1. NaLiClI in Cc: DSH computed band gap 6.80 eV
2. SnPt2S2TeSe3 in Cm: LDA computed band gap 0.18 eV
3. Cd<sub>3</sub>ZnSeTe<sub>3</sub> in Pmm2: RS-DDH computed band gap 1.53 eV
4. PdTl2F6 in Fm-3m: BLYP computed band gap 1.60 eV
5. RuPt<sub>2</sub> in I4/mmm: PBEsol+DMFT computed band gap 0.00 eV
6. Hf<sub>3</sub>V<sub>2</sub>CN<sub>4</sub> in P3m1, on the lattice of Nb3V2CN4: PBEsol computed band gap 0.00 eV
7. RbCuS in I4/mmm, started as I-4m2: r2SCANh computed band gap 2.51 eV
8. KRuO<sub>3</sub> in P2<sub>1</sub>/m: r2SCAN computed band gap 0.00 eV
9. In3AlSb4 in I-42m: DD-RSH-CAM computed band gap 0.60 eV
10. Cd<sub>3</sub>ZnSTe<sub>3</sub> in R3m, -3% biaxial strain in the (11-20) plane: HSE06 computed band gap 1.14 eV
11. orthorhombic LaGaO<sub>3</sub>: DD-PBE0 computed band gap 5.90 eV; vs experiment: band gap = 4.4 eV
12. V<sub>8</sub>Au in I4/mmm: HSE12 computed band gap 0.00 eV
13. Y<sub>2</sub>Sc<sub>2</sub>Sn<sub>2</sub>N in I4/mmm: AM05 computed band gap 0.00 eV
14. MgHg<sub>6</sub>Se<sub>5</sub>Te<sub>2</sub> in R3m: SCAN computed band gap 0.00 eV
15. Rb<sub>2</sub>ZrClI<sub>3</sub>Br<sub>2</sub> in Cm, +2% uniaxial strain along [001]: HISS computed band gap 3.34 eV
16. MgMnPt<sub>4</sub>Au<sub>2</sub>N<sub>2</sub> in I4/mmm: PBEsol+DMFT (remark: not the ground state) computed band gap 0.00 eV